DFT results

PBE gives S substituting for N in wurtzite InN in P63mc (1 in 18) a unit-cell edge length a of 3.617 angstrom, a lattice parameter c of 5.866 angstrom, a mean dopant-site bond length (CN = 4) of 2.528 angstrom and a change in cell volume per atom of 3.289 %. PET-OMAD-S (machine-learned potential) gives zinc incorporated on the aluminum sublattice in tetragonal copper aluminum ditelluride in I-42d (substituted fraction x = 1/8) a ΔE_sub of 0.15 eV. PBEsol gives rhombohedral VCoNiSi3(11-20) in R3m (d_slab = 7.6 Å) an electron work function of 4.71 eV. PBE gives tetragonal ordered Ta0.5Nb0.5Ru(110) in P4/mmm (d_slab = 4.3 Å) an electronic density of states near the Fermi level (within about 0.2 eV) of 1.057 states/eV per atom. LDA predicts that rock-salt strontium selenide(110) in Fm-3m (d_slab = 19.7 Å) has a conduction band minimum below the vacuum level of 2.72 eV. Experimentally, SrSe (Fm-3m) has an electron affinity of 1.77 eV (temperature dependence of conductivity and thermionic emission). SevenNet-0+D3(BJ) (machine-learned potential) predicts that monoclinic SnPtS4 in P2/m has a cell volume per atom of 19.5 Å³/atom. GFN1-xTB (tight binding) gives Mo4S5Se3 in P3m1 (remark: doubtful: it relaxed to a cell whose proportions differ from the given one's by over 8%) a theoretical occupied-unoccupied gap of 0.025 eV. PBE+D4 predicts that a neutral In vacancy in InAs in Imm2 (under +2.25% of biaxial strain in the (110) plane, 32-atom cell) has a theoretical occupied-unoccupied gap of 0.000 eV. PBE predicts that orthorhombic TiPtSi(001) in Pnma (d_slab = 11.1 Å) has a mean nearest-neighbour distance of 2.488 angstrom, a film thickness measured between the outermost atomic centers of 9.600 angstrom and a min. internuclear distance of 2.388 angstrom. PBEsol gives the (001) surface of ScInN2 in I41/amd (6.8 Å film) a conduction band minimum below the vacuum level of 3.74 eV. PBEsol gives trigonal Cd2HgSeTe2(11-20) in P3m1 (d_slab = 6.8 Å) a surface formation energy of 0.26 J m-2. HSE06@PBE predicts that vacancy-ordered double perovskite cesium tin(IV) chloride(110) (d_slab = 14.6 Å) has an ionization energy of 8.16 eV.